Calculated properties

Cr₂MnB₂ [P4/mbm, #127] by PBE → density 6.76 g/cm³, energy above competing phases 10 meV/atom, cohesive energy 5.37 eV/atom, states at Fermi level 0.68 per eV per atom
Pd₃Ga [Pnma, #62], non-spin-polarized by PBE → formation energy -0.48 eV per atom
Li₇TmPt₂ [R3̄m, #166] by r2SCAN → density 5.85 g/cm³, energy above competing phases 33 meV/atom, states at Fermi level 0.34 per eV per atom
CaHgSn [R3m] by r²SCAN+rVV10 → density 7.51 g/cm³, energy above competing phases 23 meV/atom, cohesive energy 2.75 eV/atom, states at Fermi level 0.14 per eV per atom
SrFeOS [I2₁2₁2₁, #24] by r2SCAN → density 4.28 g/cm³, cohesive energy 4.73 eV/atom
silver trifluoride [R3̄c, #167] by r²SCANh → largest atomic moment 0.87 μB, magnetisation 0.00 T
La₂GeI₂ [R3̄m, #166] by r²SCAN+rVV10 → calculated excess of a free layer's least direct gap over its band gap 0.00 eV, depth of a free layer's highest filled level below the vacuum's 5.07 eV, step in the vacuum level across a free layer 0.00 eV, calculated excess of a free layer's band gap over the crystal's 0.03 eV, net moment of a free layer 0 μB per nm²
BaCoSi₂O₆ [C2/c, #15] by r²SCAN+U → volume 12.4 Å³ per atom
TbBe₂H₂ [P3̄m1, #164] by PBE → formation energy -0.23 eV per atom
Fe2SiO4F [C2/m] by r²SCAN+U → largest atomic moment 3.81 μB, magnetisation 0.00 T, lead of parallel spins over the best other order -19 meV per magnetic atom
La₃TiBi₅ [P6₃/mcm, #193] by PBE → volume 30.2 Å³ per atom [experiment: volume 29.26 Å³/atom (293 K, diffraction)]
Al₂O₂ClF [P2₁/m, #11] by r²SCAN+rVV10 → density 3.02 g/cm³, energy above competing phases 29 meV/atom, cohesive energy 5.69 eV/atom
UCoSi2 [Cmcm] by r2SCAN → volume 16.1 Å³ per atom
LiTlS₂ [Pna2₁, #33] by r2SCAN → formation energy -0.76 eV per atom
Pt₂HfIn [P6₃/mmc, #194] by r2SCAN → formation energy -0.93 eV per atom
KLaRu₂O₆ [Imm2, #44] by r2SCAN → density 6.52 g/cm³, energy above competing phases 7 meV/atom, cohesive energy 5.36 eV/atom, states at Fermi level 0.26 per eV per atom
La5As2Te [I4/mcm] by PBE → net magnetic moment 0.10 μB per atom
CsAs4O6F [Pm] by rev-vdW-DF2 → density 3.80 g/cm³, energy above competing phases 92 meV/atom
HgTaS₂ [P6̄m2, #187] by r2SCAN → formation energy -0.89 eV per atom
BaMn3S4 [P2/c] by PBE → net magnetic moment 0.00 μB per atom
potassium cyanide [C2/m, #12] by r2SCAN → formation energy -0.35 eV per atom [experiment: KCN (Fm-3m): formation enthalpy -113 kJ/mol, or -0.3904 eV/atom (298 K)]
Mn₅Pt₄Sb₄ [P4̄3m, #215] by PBE → net magnetic moment 1.00 μB per atom
HgAu₂Se₂ [C2/m, #12] by r²SCAN+rVV10 (remark: the crystal is unstable) → energy given off on taking up O2 2.48 eV per molecule
FeSc₂CrN₄ [Fmmm, #69] by HSE06+D3 → volume 9.9 Å³ per atom